Relaxed structures from a DFT study of Ir on Zn's site in ZnTe (F-43m)

They can include metastable forms and reference structures, such as a clean host or a free molecule. Learned potentials proposed many of the starting structures, and made any amorphous part.

A periodic cell (IrTe27Zn26, charge +1), relaxed in r2SCAN+rVV10 with forces of up to 0.18 eV/Å left:
54
Lattice="9.1221 0 -9.1221 0 9.1221 -9.1221 9.1221 9.1221 0" pbc="T T T"
Te 16.819 16.858 -16.822
Te 13.703 13.714 -16.722
Te 10.761 10.496 -16.601
Zn 9.151 6.145 -15.219
Zn 9.145 12.144 -15.174
Te 7.618 10.637 -13.657
Te 13.687 10.704 -13.678
Te 10.645 13.714 -13.663
Te 16.724 13.711 -13.7
Te 13.684 16.737 -13.682
Te 10.659 7.572 -13.638
Zn 6.084 6.098 -12.156
Zn 9.134 9.115 -12.138
Zn 12.142 12.188 -12.139
Te 16.609 10.468 -10.765
Te 13.636 7.565 -10.66
Te 10.612 4.476 -10.613
Te 7.61 7.586 -10.633
Te 4.583 10.633 -10.624
Te 10.637 10.646 -10.638
Te 7.605 13.698 -10.642
Te 13.669 13.706 -10.636
Te 10.544 16.856 -10.546
Ir 9.127 0.243 -9.116
Zn 3.021 6.143 -9.089
Zn 9.121 6.063 -9.122
Zn 15.226 6.142 -9.148
Zn 6.104 9.113 -9.108
Zn 12.139 9.11 -9.135
Zn 3.067 12.143 -9.099
Zn 15.191 12.129 -9.137
Zn 9.12 12.178 -9.123
Te 7.631 4.476 -7.63
Te 4.602 7.574 -7.582
Te 10.631 7.581 -7.612
Te 7.606 10.645 -7.607
Te 13.656 10.63 -7.62
Te 10.635 13.698 -7.606
Zn 6.083 0.073 -6.078
Zn 3.035 3.06 -6.089
Zn 6.105 6.002 -6.11
Zn 12.162 6.1 -6.083
Zn 9.109 9.11 -6.104
Zn 6.104 12.188 -6.102
Zn 3.164 9.04 -5.953
Te 4.559 4.535 -4.562
Te 7.583 7.563 -4.61
Te 10.624 10.632 -4.589
Zn 5.956 9.023 -3.168
Zn 9.104 12.137 -3.062
Zn 3.041 0.071 -3.04
Zn 6.086 3.059 -3.031
Zn 3.013 6.002 -3.014
Zn 9.1 6.143 -3.023

A periodic cell (IrTe27Zn26, charge +1, atomic moments summing to 1.5 μB), relaxed in r2SCAN+rVV10 with forces of up to 0.17 eV/Å left:
54
Lattice="9.1221 0 -9.1221 0 9.1221 -9.1221 9.1221 9.1221 0" pbc="T T T"
Te 16.77 16.682 -16.762
Te 10.612 10.63 -16.745
Te 13.683 13.686 -16.713
Zn 12.163 9.131 -15.199
Te 10.645 7.603 -13.682
Te 7.614 10.631 -13.681
Te 13.683 10.646 -13.683
Te 10.656 13.686 -13.683
Te 16.708 13.687 -13.682
Te 13.682 16.74 -13.683
Zn 6.083 6.107 -12.156
Zn 9.131 9.122 -12.151
Zn 15.203 9.129 -12.166
Zn 12.163 12.162 -12.161
Te 13.681 13.687 -10.652
Te 10.643 4.573 -10.642
Te 7.602 7.603 -10.642
Te 13.683 7.604 -10.646
Te 4.559 10.63 -10.628
Te 10.646 10.641 -10.645
Te 16.746 10.639 -10.628
Te 7.597 13.651 -10.647
Te 10.596 16.683 -10.602
Zn 6.07 3.08 -9.094
Zn 12.174 3.075 -9.143
Zn 3.057 6.063 -9.074
Zn 9.124 6.101 -9.12
Zn 6.091 9.123 -9.113
Zn 12.156 9.123 -9.127
Zn 9.124 12.153 -9.119
Ir 9.114 18.217 -9.128
Te 7.602 4.573 -7.6
Te 4.561 7.605 -7.597
Te 10.643 7.603 -7.601
Te 7.598 10.641 -7.598
Te 13.687 10.629 -7.615
Te 10.65 13.648 -7.592
Zn 6.102 0.037 -6.096
Zn 3.059 3.031 -6.065
Zn 9.098 3.079 -6.064
Zn 0.044 6.057 -6.056
Zn 6.071 6.095 -6.069
Zn 12.162 6.104 -6.083
Zn 9.116 9.123 -6.089
Zn 6.082 12.162 -6.081
Te 4.562 4.553 -4.56
Te 7.598 7.604 -4.563
Te 10.63 10.63 -4.561
Zn 0.03 3.083 -3.058
Zn 9.082 6.058 -3.063
Zn 3.023 0.037 -3.022
Zn 6.069 3.034 -3.05
Zn 3.053 6.095 -3.05
Zn 6.065 6.062 -0.04

A periodic cell (IrTe27Zn26, charge +3), relaxed in r2SCAN+rVV10 with forces of up to 0.12 eV/Å left:
54
Lattice="9.1221 0 -9.1221 0 9.1221 -9.1221 9.1221 9.1221 0" pbc="T T T"
Te 10.514 10.545 -16.843
Te 13.662 13.649 -16.723
Te 16.723 16.743 -16.724
Te 10.635 7.609 -13.669
Te 7.599 10.624 -13.657
Te 13.668 10.665 -13.698
Te 10.643 13.647 -13.707
Te 16.7 13.657 -13.686
Te 13.671 16.674 -13.692
Zn 12.131 12.144 -12.155
Zn 6.096 6.085 -12.145
Zn 9.117 9.118 -12.134
Te 13.676 13.659 -10.663
Te 10.619 16.747 -10.654
Te 10.637 4.582 -10.645
Te 7.597 7.591 -10.644
Te 13.669 7.611 -10.646
Te 4.578 10.624 -10.642
Te 10.631 10.629 -10.642
Te 16.812 10.582 -10.564
Te 7.606 13.664 -10.638
Zn 3.076 6.051 -9.057
Zn 9.118 6.11 -9.128
Zn 6.103 9.118 -9.128
Zn 12.129 9.114 -9.133
Zn 9.111 12.138 -9.132
Ir 9.095 18.113 -9.145
Zn 6.043 3.081 -9.038
Te 7.599 4.581 -7.61
Te 4.566 7.61 -7.613
Te 10.634 7.594 -7.613
Te 7.598 10.629 -7.615
Te 13.651 10.621 -7.618
Te 10.617 13.663 -7.624
Zn 3.037 3.063 -6.09
Zn 9.03 3.056 -6.07
Zn 6.055 6.087 -6.069
Zn 12.131 6.074 -6.113
Zn 3.042 9.089 -6.078
Zn 9.112 9.115 -6.121
Zn 6.09 12.144 -6.111
Zn 6.013 0.085 -6.018
Zn 0.07 6.043 -6.028
Te 4.551 4.548 -4.571
Te 7.596 7.61 -4.585
Te 10.626 10.622 -4.598
Zn 3.095 0.084 -3.109
Zn 0.089 3.085 -3.084
Zn 9.048 6.043 -3.101
Zn 3.061 6.087 -3.061
Zn 6.056 9.094 -3.07
Zn 6.069 3.067 -3.045
Zn 3.043 3.053 -0.082
Zn 6.034 6.049 -0.066

A periodic cell (IrTe27Zn26, charge -1, atomic moments summing to 1.5 μB), relaxed in r2SCAN+rVV10 with forces of up to 0.20 eV/Å left:
54
Lattice="9.1221 0 -9.1221 0 9.1221 -9.1221 9.1221 9.1221 0" pbc="T T T"
Zn 12.166 12.133 -18.189
Zn 15.245 15.26 -18.208
Te 16.798 16.812 -16.802
Te 13.697 13.7 -16.727
Te 10.742 10.6 -16.615
Zn 9.172 12.136 -15.193
Zn 15.201 12.182 -15.2
Zn 12.169 15.204 -15.198
Zn 18.207 15.26 -15.243
Zn 15.237 18.223 -15.233
Te 10.645 7.572 -13.667
Te 7.602 10.636 -13.682
Te 13.684 10.658 -13.682
Te 10.642 13.7 -13.667
Te 16.726 13.695 -13.693
Te 13.683 16.728 -13.683
Zn 9.128 9.124 -12.166
Zn 18.193 12.125 -12.161
Zn 6.091 12.166 -12.151
Zn 12.166 12.182 -12.163
Zn 15.2 15.205 -12.165
Zn 12.135 6.037 -12.137
Zn 9.159 15.261 -12.123
Zn 12.131 18.222 -12.13
Te 16.636 10.572 -10.735
Te 10.623 4.492 -10.625
Te 7.606 7.592 -10.637
Te 13.664 7.57 -10.649
Te 4.56 10.636 -10.641
Te 10.642 10.643 -10.642
Te 7.602 13.697 -10.643
Te 13.672 13.696 -10.638
Te 10.563 16.811 -10.569
Zn 15.208 12.124 -9.176
Zn 12.119 15.259 -9.157
Ir 9.134 0.252 -9.111
Zn 9.123 6.056 -9.12
Zn 6.076 9.124 -9.115
Zn 12.17 9.123 -9.126
Zn 9.121 12.185 -9.122
Te 7.617 4.492 -7.621
Te 4.574 7.571 -7.598
Te 10.638 7.591 -7.607
Te 7.601 10.642 -7.601
Te 13.682 10.636 -7.602
Te 10.639 13.694 -7.603
Zn 6.106 6.038 -6.109
Zn 9.117 9.122 -6.075
Zn 12.155 12.168 -6.089
Zn 3.099 9.089 -6.021
Te 4.561 4.546 -4.561
Te 7.593 7.57 -4.58
Te 10.642 10.636 -4.563
Zn 6.025 9.088 -3.096

A periodic cell (IrTe27Zn26, charge -3), relaxed in r2SCAN+rVV10 with forces of up to 0.16 eV/Å left:
54
Lattice="9.1221 0 -9.1221 0 9.1221 -9.1221 9.1221 9.1221 0" pbc="T T T"
Zn 15.236 15.234 -18.157
Ir 18.212 18.218 -18.211
Zn 12.101 12.093 -18.13
Te 10.55 10.545 -16.778
Te 13.664 13.663 -16.727
Te 16.747 16.772 -16.749
Zn 12.118 9.218 -15.242
Zn 9.208 12.109 -15.235
Zn 15.176 12.187 -15.172
Zn 12.17 15.171 -15.197
Zn 18.162 15.237 -15.237
Zn 15.211 18.171 -15.208
Te 10.633 7.592 -13.709
Te 7.583 10.635 -13.696
Te 13.682 10.628 -13.681
Te 10.639 13.672 -13.692
Te 16.726 13.67 -13.664
Te 13.668 16.68 -13.664
Zn 9.122 9.124 -12.186
Zn 12.189 12.182 -12.189
Zn 15.203 15.179 -12.165
Zn 12.132 6.099 -12.13
Zn 15.241 9.213 -12.116
Zn 18.134 12.093 -12.105
Zn 6.089 12.162 -12.133
Zn 9.221 15.243 -12.116
Zn 12.117 18.15 -12.116
Te 10.634 4.505 -10.636
Te 7.6 7.592 -10.634
Te 13.707 7.591 -10.631
Te 16.777 10.546 -10.554
Te 4.524 10.634 -10.642
Te 10.645 10.644 -10.644
Te 7.601 13.718 -10.638
Te 13.691 13.679 -10.642
Te 10.557 16.799 -10.566
Zn 15.237 12.113 -9.209
Zn 12.114 15.247 -9.223
Zn 9.118 6.037 -9.115
Zn 6.046 9.126 -9.112
Zn 12.188 9.122 -9.117
Zn 9.12 12.2 -9.114
Te 7.59 4.516 -7.593
Te 4.521 7.592 -7.607
Te 10.636 7.588 -7.597
Te 7.594 10.642 -7.592
Te 13.7 10.637 -7.586
Te 10.644 13.719 -7.6
Zn 6.098 6.111 -6.095
Zn 12.143 12.164 -6.086
Zn 9.117 9.123 -6.042
Te 4.556 4.567 -4.552
Te 7.606 7.592 -4.519
Te 10.646 10.635 -4.527

A periodic cell (IrTe27Zn26, charge -2, atomic moments summing to 0.8 μB), relaxed in r2SCAN+rVV10 with forces of up to 0.15 eV/Å left:
54
Lattice="9.1221 0 -9.1221 0 9.1221 -9.1221 9.1221 9.1221 0" pbc="T T T"
Zn 12.135 12.142 -18.172
Zn 15.247 15.228 -18.175
Te 16.825 16.752 -16.816
Te 10.654 10.616 -16.701
Te 13.68 13.687 -16.717
Zn 15.276 18.175 -15.27
Zn 12.145 9.165 -15.205
Zn 9.187 12.142 -15.224
Zn 15.183 12.181 -15.181
Zn 12.176 15.201 -15.183
Zn 18.182 15.226 -15.238
Te 10.637 7.576 -13.694
Te 7.602 10.629 -13.701
Te 13.681 10.637 -13.681
Te 10.643 13.686 -13.678
Te 16.71 13.693 -13.678
Te 13.679 16.749 -13.679
Zn 9.129 9.12 -12.18
Zn 6.086 12.142 -12.15
Zn 12.18 12.177 -12.177
Zn 15.185 15.209 -12.166
Zn 12.145 6.086 -12.138
Zn 15.21 9.159 -12.147
Zn 18.175 12.146 -12.137
Zn 9.18 15.227 -12.111
Zn 12.088 18.176 -12.086
Te 16.705 10.616 -10.664
Te 10.633 4.528 -10.633
Te 7.599 7.599 -10.636
Te 13.7 7.576 -10.634
Te 4.534 10.629 -10.635
Te 10.646 10.636 -10.643
Te 7.593 13.676 -10.641
Te 13.674 13.691 -10.64
Te 10.529 16.762 -10.537
Zn 15.228 12.141 -9.19
Zn 12.107 15.234 -9.173
Ir 9.111 0.152 -9.113
Zn 9.119 6.06 -9.114
Zn 6.053 9.12 -9.106
Zn 12.186 9.118 -9.123
Zn 9.12 12.178 -9.114
Te 7.598 4.526 -7.602
Te 4.536 7.578 -7.596
Te 10.641 7.596 -7.597
Te 7.592 10.636 -7.59
Te 13.707 10.628 -7.602
Te 10.645 13.672 -7.589
Zn 6.095 6.087 -6.091
Zn 12.163 12.141 -6.077
Zn 9.113 9.118 -6.05
Te 4.56 4.551 -4.554
Te 7.6 7.577 -4.536
Te 10.635 10.63 -4.533

A periodic cell (IrTe27Zn26, atomic moments summing to 0.7 μB), relaxed in r2SCAN+rVV10 with forces of up to 0.17 eV/Å left:
54
Lattice="9.1221 0 -9.1221 0 9.1221 -9.1221 9.1221 9.1221 0" pbc="T T T"
Zn 12.17 12.161 -18.196
Te 16.843 16.764 -16.838
Te 13.695 13.713 -16.71
Te 10.726 10.589 -16.616
Zn 9.154 12.165 -15.176
Zn 15.203 12.178 -15.2
Te 10.655 7.569 -13.659
Te 7.618 10.622 -13.677
Te 13.679 10.674 -13.673
Te 10.649 13.714 -13.659
Te 16.71 13.712 -13.691
Te 13.677 16.769 -13.673
Zn 6.067 6.107 -12.157
Zn 9.137 9.11 -12.15
Zn 6.08 12.145 -12.157
Zn 18.204 12.158 -12.171
Zn 12.155 12.181 -12.148
Te 13.662 7.567 -10.656
Te 16.648 10.56 -10.73
Te 10.618 4.499 -10.619
Te 7.605 7.593 -10.632
Te 4.555 10.628 -10.617
Te 10.641 10.639 -10.638
Te 7.593 13.665 -10.644
Te 13.664 13.709 -10.637
Te 10.507 16.77 -10.528
Zn 15.2 12.147 -9.157
Ir 9.131 0.204 -9.106
Zn 3.004 6.119 -9.102
Zn 9.12 6.066 -9.117
Zn 6.084 9.113 -9.103
Zn 12.157 9.109 -9.134
Zn 9.121 12.169 -9.117
Te 7.616 4.5 -7.618
Te 4.573 7.574 -7.583
Te 10.635 7.592 -7.606
Te 7.596 10.641 -7.597
Te 13.683 10.621 -7.619
Te 10.648 13.663 -7.591
Zn 6.136 0.013 -6.128
Zn 6.095 6.028 -6.1
Zn 0.013 6.108 -6.099
Zn 12.166 6.109 -6.066
Zn 9.107 9.111 -6.085
Zn 12.168 12.145 -6.076
Zn 3.104 9.089 -6.004
Te 4.56 4.528 -4.557
Te 7.58 7.571 -4.582
Te 10.62 10.627 -4.561
Zn 6.015 9.085 -3.102
Zn 2.98 0.023 -2.979
Zn 3.019 6.023 -3.016
Zn 9.101 6.109 -3.017
Zn 6.107 6.111 -0.007

A periodic cell (IrTe27Zn26, atomic moments summing to 2.2 μB), relaxed in r2SCAN+rVV10 with forces of up to 0.24 eV/Å left:
54
Lattice="9.1221 0 -9.1221 0 9.1221 -9.1221 9.1221 9.1221 0" pbc="T T T"
Te 10.63 10.626 -16.736
Te 13.679 13.676 -16.721
Te 16.71 16.707 -16.71
Zn 9.129 6.083 -15.192
Zn 12.163 9.133 -15.202
Zn 15.203 12.169 -15.201
Te 10.64 7.601 -13.68
Te 7.603 10.641 -13.681
Te 13.682 10.646 -13.683
Te 10.646 13.676 -13.686
Te 16.721 13.676 -13.679
Te 13.682 16.716 -13.682
Zn 9.127 3.047 -12.157
Zn 6.086 6.088 -12.158
Zn 12.166 6.091 -12.163
Zn 9.124 9.129 -12.159
Zn 15.203 9.131 -12.162
Zn 12.164 12.169 -12.162
Te 10.656 16.707 -10.655
Te 10.643 4.564 -10.643
Te 7.603 7.6 -10.641
Te 13.68 7.601 -10.64
Te 4.564 10.641 -10.641
Te 10.642 10.642 -10.642
Te 16.731 10.63 -10.633
Te 7.602 13.68 -10.642
Te 13.686 13.677 -10.645
Zn 6.086 3.047 -9.114
Zn 12.159 3.046 -9.124
Zn 3.05 6.082 -9.113
Zn 9.123 6.088 -9.12
Zn 15.196 6.082 -9.126
Zn 6.085 9.129 -9.119
Zn 12.162 9.129 -9.121
Zn 9.123 12.169 -9.12
Ir 9.119 18.202 -9.124
Te 7.601 4.563 -7.6
Te 4.563 7.601 -7.603
Te 10.642 7.6 -7.601
Te 7.602 10.643 -7.601
Te 13.68 10.641 -7.601
Te 10.641 13.68 -7.601
Zn 6.076 0.02 -6.072
Zn 9.121 3.046 -6.085
Zn 3.041 3.051 -6.079
Zn 6.081 6.091 -6.077
Zn 12.161 6.086 -6.082
Zn 9.123 9.129 -6.082
Te 4.561 4.561 -4.561
Te 7.604 7.601 -4.562
Te 10.641 10.641 -4.563
Zn 3.048 0.02 -3.045
Zn 6.083 3.052 -3.039
Zn 9.118 6.082 -3.048

A periodic cell (IrTe27Zn26, charge +2, atomic moments summing to 0.7 μB), relaxed in r2SCAN+rVV10 with forces of up to 0.15 eV/Å left:
54
Lattice="9.1221 0 -9.1221 0 9.1221 -9.1221 9.1221 9.1221 0" pbc="T T T"
Te 10.648 10.542 -16.715
Te 13.687 13.686 -16.718
Te 16.741 16.786 -16.748
Te 10.653 7.596 -13.653
Te 13.685 10.682 -13.68
Te 10.65 13.687 -13.677
Te 16.719 13.685 -13.686
Te 13.683 16.717 -13.682
Te 7.618 10.638 -13.65
Zn 6.093 6.096 -12.149
Zn 9.133 9.117 -12.13
Zn 12.147 12.17 -12.144
Te 13.653 7.591 -10.655
Te 16.716 10.527 -10.651
Te 10.627 4.533 -10.628
Te 7.607 7.59 -10.637
Te 4.592 10.636 -10.624
Te 10.64 10.645 -10.64
Te 7.612 13.693 -10.633
Te 13.68 13.684 -10.644
Te 10.618 16.785 -10.624
Ir 9.122 0.009 -9.122
Zn 6.059 3.048 -9.08
Zn 3.063 6.1 -9.066
Zn 9.123 6.088 -9.12
Zn 6.112 9.116 -9.11
Zn 12.133 9.113 -9.134
Zn 9.121 12.161 -9.123
Te 7.617 4.532 -7.616
Te 4.59 7.596 -7.589
Te 10.637 7.589 -7.607
Te 7.603 10.645 -7.603
Te 13.65 10.632 -7.618
Te 10.629 13.691 -7.613
Zn 3.035 3.071 -6.087
Zn 6.083 6.044 -6.082
Zn 0.052 6.099 -6.056
Zn 12.154 6.097 -6.091
Zn 9.11 9.113 -6.111
Zn 6.098 12.17 -6.097
Zn 6.044 0.104 -6.037
Zn 9.09 3.057 -6.048
Zn 3.107 9.073 -6.013
Te 4.559 4.543 -4.562
Te 7.589 7.591 -4.591
Te 10.624 10.633 -4.594
Zn 3.082 0.104 -3.078
Zn 0.04 3.052 -3.066
Zn 9.077 6.096 -3.065
Zn 6.015 9.066 -3.107
Zn 6.088 3.074 -3.031
Zn 3.04 6.044 -3.038
Zn 3.069 3.056 -0.033
Zn 6.06 6.097 -0.047

A periodic cell (IrTe64Zn63, charge +1), relaxed in r2SCAN+rVV10:
128
Lattice="-12.1628 0 12.1628 0 12.1628 12.1628 -12.1628 12.1628 0" pbc="T T T"
Zn -3.026 0.063 3.028
Zn -3.022 6.031 3.018
Zn -9.123 6.087 3.04
Zn -6.049 9.078 3.049
Zn -12.131 9.189 3.014
Zn -12.144 15.168 3.051
Zn -8.98 12.092 3.186
Te -4.558 4.545 4.556
Te -7.598 7.587 4.565
Te -10.619 10.625 4.605
Te -13.667 13.679 4.583
Zn -3.053 9.073 6.044
Zn -6.082 0.024 6.082
Zn -3.043 3.053 6.091
Zn -12.165 6.095 6.068
Zn -6.085 6.06 6.078
Zn -0.001 6.097 6.095
Zn -15.2 9.136 6.083
Zn -9.114 9.077 6.115
Zn -6.082 12.131 6.081
Zn -12.15 12.157 6.108
Zn -9.117 15.215 6.105
Te -7.607 4.544 7.606
Te -10.65 7.571 7.627
Te -4.569 7.582 7.594
Te -13.682 10.637 7.61
Te -7.608 10.629 7.608
Te -16.718 13.681 7.608
Te -10.639 13.688 7.609
Te -13.679 16.727 7.606
Zn -3.182 12.089 8.978
Zn -9.137 0.064 9.134
Zn -6.073 3.052 9.121
Zn -9.145 6.032 9.141
Zn -15.204 6.093 9.121
Zn -3.043 6.087 9.12
Zn -18.244 9.136 9.127
Zn -12.162 9.118 9.13
Zn -6.117 9.075 9.111
Zn -15.197 12.164 9.129
Zn -9.125 12.161 9.125
Zn -12.162 15.209 9.128
Zn -6.103 15.213 9.118
Zn -9.134 18.273 9.137
Te -13.679 7.591 10.647
Te -7.628 7.57 10.648
Te -16.716 10.637 10.645
Te -10.644 10.64 10.644
Te -4.603 10.622 10.617
Te -13.682 13.685 10.644
Te -7.608 13.688 10.639
Te -16.72 16.727 10.647
Te -10.642 16.733 10.643
Te -13.681 19.776 10.643
Te -10.666 4.491 10.666
Te -19.744 13.678 10.659
Zn -3.009 9.19 12.127
Zn -6.108 12.155 12.148
Zn -3.047 15.163 12.144
Ir -12.164 0.259 12.161
Zn -18.256 6.094 12.16
Zn -12.164 6.065 12.162
Zn -6.069 6.097 12.161
Zn -15.197 9.118 12.164
Zn -9.131 9.118 12.161
Zn -21.315 9.19 12.196
Zn -18.219 12.157 12.176
Zn -12.163 12.165 12.163
Zn -21.279 15.165 12.183
Zn -15.198 15.209 12.164
Zn -9.129 15.208 12.161
Zn -12.164 18.253 12.162
Te -13.569 22.948 13.573
Te -13.659 4.491 13.66
Te -16.7 7.571 13.676
Te -10.647 7.59 13.678
Te -19.723 10.626 13.707
Te -13.682 10.639 13.682
Te -7.609 10.636 13.681
Te -16.717 13.688 13.687
Te -10.644 13.685 13.682
Te -4.581 13.675 13.666
Te -19.766 16.718 13.693
Te -13.683 16.734 13.683
Te -7.606 16.727 13.678
Te -16.691 19.813 13.672
Te -10.645 19.779 13.681
Te -22.691 13.523 13.802
Zn -9.121 6.095 15.205
Zn -12.165 9.117 15.194
Zn -6.081 9.137 15.199
Zn -15.201 12.161 15.2
Zn -9.129 12.163 15.196
Zn -18.221 15.215 15.208
Zn -12.165 15.208 15.197
Zn -6.091 15.213 15.201
Zn -15.19 18.273 15.191
Te -13.677 7.57 16.697
Te -16.718 10.629 16.717
Te -10.644 10.635 16.716
Te -13.687 13.688 16.717
Te -7.607 13.68 16.718
Te -22.795 16.719 16.724
Te -10.647 16.727 16.719
Te -16.714 16.759 16.715
Te -19.762 19.778 16.725
Te -13.673 19.813 16.693
Te -16.7 22.822 16.702
Te -19.713 13.714 16.776
Zn -9.126 9.136 18.243
Zn -12.178 12.154 18.216
Zn -15.208 15.213 18.222
Zn -9.123 15.213 18.233
Zn -18.243 18.262 18.245
Te -13.709 10.621 19.719
Te -16.775 13.712 19.713
Te -10.659 13.676 19.742
Te -13.694 16.718 19.765
Te -19.773 16.759 19.776
Te -22.815 19.812 19.797
Te -16.724 19.777 19.765
Te -19.787 22.821 19.788
Zn -12.197 9.189 21.312
Zn -12.181 15.168 21.272
Te -13.798 13.532 22.684
Te -16.721 16.716 22.795
Te -19.795 19.814 22.817
Te -22.917 22.948 22.917

A periodic cell (IrTe64Zn63, charge -1, atomic moments summing to 1.5 μB), relaxed in r2SCAN+rVV10:
128
Lattice="-12.1628 0 12.1628 0 12.1628 12.1628 -12.1628 12.1628 0" pbc="T T T"
Zn -9.054 12.14 3.109
Te -4.558 4.554 4.557
Te -7.602 7.595 4.561
Te -10.639 10.625 4.567
Te -13.683 13.673 4.556
Zn -6.083 6.073 6.08
Zn -9.135 9.109 6.088
Zn -12.158 12.16 6.067
Zn -6.081 12.152 6.082
Zn -15.193 15.196 6.073
Te -7.606 4.553 7.605
Te -10.646 7.578 7.615
Te -4.562 7.594 7.601
Te -13.68 10.639 7.602
Te -7.604 10.63 7.603
Te -16.722 13.681 7.604
Te -10.642 13.681 7.6
Te -13.681 16.725 7.602
Zn -9.152 6.037 9.149
Zn -12.167 9.115 9.122
Zn -6.092 9.107 9.132
Zn -3.108 12.141 9.055
Zn -15.204 12.158 9.122
Zn -9.119 12.165 9.118
Zn -18.254 15.195 9.134
Zn -12.158 15.208 9.12
Zn -15.192 18.258 9.134
Te -13.679 7.589 10.647
Te -7.616 7.578 10.644
Te -16.724 10.639 10.645
Te -10.642 10.639 10.642
Te -4.568 10.624 10.637
Te -19.773 13.672 10.644
Te -13.682 13.682 10.643
Te -7.6 13.681 10.643
Te -16.724 16.725 10.645
Te -10.643 16.729 10.643
Te -13.682 19.785 10.644
Te -10.658 4.497 10.659
Ir -12.166 0.256 12.16
Zn -12.164 6.044 12.162
Zn -15.204 9.115 12.159
Zn -9.123 9.114 12.166
Zn -18.26 12.161 12.168
Zn -12.163 12.162 12.162
Zn -6.067 12.159 12.156
Zn -21.295 15.157 12.213
Zn -15.205 15.208 12.168
Zn -9.121 15.208 12.157
Zn -18.234 18.254 12.177
Zn -12.164 18.271 12.162
Zn -15.153 21.348 12.199
Te -13.593 22.908 13.597
Te -13.667 4.497 13.668
Te -16.711 7.578 13.68
Te -10.647 7.587 13.679
Te -19.759 10.625 13.687
Te -13.684 10.639 13.684
Te -7.602 10.638 13.68
Te -16.726 13.681 13.683
Te -10.643 13.682 13.683
Te -4.553 13.67 13.682
Te -19.758 16.727 13.687
Te -13.683 16.729 13.683
Te -7.602 16.725 13.681
Te -16.709 19.784 13.679
Te -10.646 19.786 13.68
Te -22.715 13.619 13.775
Zn -15.177 6.037 15.173
Zn -18.238 9.109 15.191
Zn -12.16 9.114 15.203
Zn -15.207 12.166 15.207
Zn -9.123 12.158 15.203
Zn -24.277 15.158 15.196
Zn -18.242 15.21 15.209
Zn -12.169 15.208 15.205
Zn -6.073 15.194 15.19
Zn -21.281 18.242 15.208
Zn -15.206 18.259 15.204
Zn -9.136 18.259 15.189
Zn -18.24 21.285 15.205
Zn -12.203 21.344 15.155
Zn -15.163 24.289 15.164
Te -13.682 7.577 16.71
Te -16.723 10.63 16.721
Te -10.645 10.638 16.724
Te -13.683 13.681 16.726
Te -7.603 13.681 16.722
Te -22.802 16.727 16.731
Te -16.721 16.732 16.722
Te -10.645 16.725 16.724
Te -19.764 19.766 16.725
Te -13.682 19.781 16.71
Te -16.719 22.807 16.719
Te -19.729 13.693 16.759
Zn -15.194 9.108 18.234
Zn -6.082 12.16 18.244
Zn -21.28 15.21 18.247
Zn -15.209 15.209 18.242
Zn -18.244 18.25 18.245
Zn -12.18 18.252 18.233
Zn -21.284 21.285 18.249
Zn -15.206 21.284 18.24
Zn -12.17 12.159 18.258
Zn -9.135 15.195 18.252
Zn -24.312 18.255 18.255
Te -16.757 13.693 19.732
Te -13.689 10.624 19.758
Te -10.643 13.67 19.771
Te -19.766 16.732 19.767
Te -13.687 16.726 19.759
Te -22.809 19.784 19.78
Te -16.724 19.765 19.765
Te -19.769 22.807 19.77
Zn -18.246 15.21 21.28
Zn -12.208 15.159 21.29
Zn -15.208 18.241 21.281
Zn -21.284 18.259 21.283
Zn -24.289 21.348 21.335
Zn -18.249 21.284 21.283
Zn -21.326 24.288 21.325
Te -13.775 13.63 22.709
Te -16.73 16.726 22.802
Te -19.778 19.782 22.808
Te -22.893 22.909 22.895
Zn -15.196 15.157 24.278
Zn -18.255 18.252 24.309
Zn -21.335 21.345 24.287
